First-principles data

formula, space group, lab value, method, remark, atomic volume [Å3/atom]
ordered Co2Si0.25Ge0.75, Pm, -, SevenNet-l3i5 (machine-learned potential), -, 11.4
MnFe, P-3m1, -, MACE-MPA-0 (machine-learned potential), -, 10.5
ordered In0.5Al0.25Ga0.25S, C2, -, DFT-HSE06, -, 25.7
CdIrSn2, Cmcm, -, DFT-r2SCAN, -, 21.0
TiRh2Pd, P4/mmm, -, DFT-PBEsol, -, 13.9
GaAl2P3, Cc, -, PET-OMAD-S (machine-learned potential), -, 20.4
Mg6Pd2Cu, P-3m1, -, EAM (force field), -, 19.4
Cu2CdSnBi2, P-4m2, -, BLYP, -, 25.8
V2CrPd, Ama2, -, DFT-r2SCAN, "doubtful: the cells may be in different spin or electronic states, so their differences needn't come from the stated change", 13.8
Cr3CN, Cmcm, -, DFT-r2SCAN, -, 8.7
Mo5Ag, C2/m, -, PET-MAD-S 1.6 (machine-learned potential), -, 15.9
Rh2Pt4In3Sn5, Pm, -, DFT-HSE06, -, 20.6
Ag2GaS3, Cc, -, DFT-PBEsol, -, 21.3
CsKSr2STe2, Cm, -, PET-MAD-S 1.6 (machine-learned potential), -, 40.0
beta-Mg2Si, -, volume 21.34 Å³/atom (diffraction), DFT-r2SCAN, -, 21.1
GaAl2As3, Cmc21, -, DFT-HSE06, -, 22.9
Pt2CoPdNi4Si4, I4mm, -, vdW-DF2, -, 13.6
LaCrS3, Pnma, -, DFT-r2SCAN, -, 19.9
CdGeAsP, I212121, -, MACE-MPA-0 (machine-learned potential), -, 24.6
RuIr, P-6m2, -, DFT-PBEsol, -, 13.7
InSn, Pmmn, -, SevenNet-0 (machine-learned potential), -, 27.8
NiAs-type BaO, -, -, DFT-PBEsol, -, 19.9
In3GaAs2Sb2, Amm2, -, DFT-PBEsol, -, 29.9
LaCu2O4, I41/a, -, DFT-PBEsol, -, 11.8
CoPtNi3, R3m, -, PET-OMat-S (machine-learned potential), -, 12.1
Ca3SnSe4, P4/mmm, -, PET-OMAD-S (machine-learned potential), -, 25.7
RhTeBr, R3m, -, LDA+U, -, 23.9
Mn2FeNi, I-4m2, -, DFT-PBEsol, doubtful, 10.7
AlPtPd2, C2/m, -, HISS, -, 14.5
ordered Li3As0.5P0.5, Amm2, -, SevenNet-0 (machine-learned potential), -, 15.7
Hg5S2Te3, I-4m2, -, DFT-PBEsol, -, 30.6
ZrPd2In, P4/mmm, -, DFT-PBEsol, -, 17.9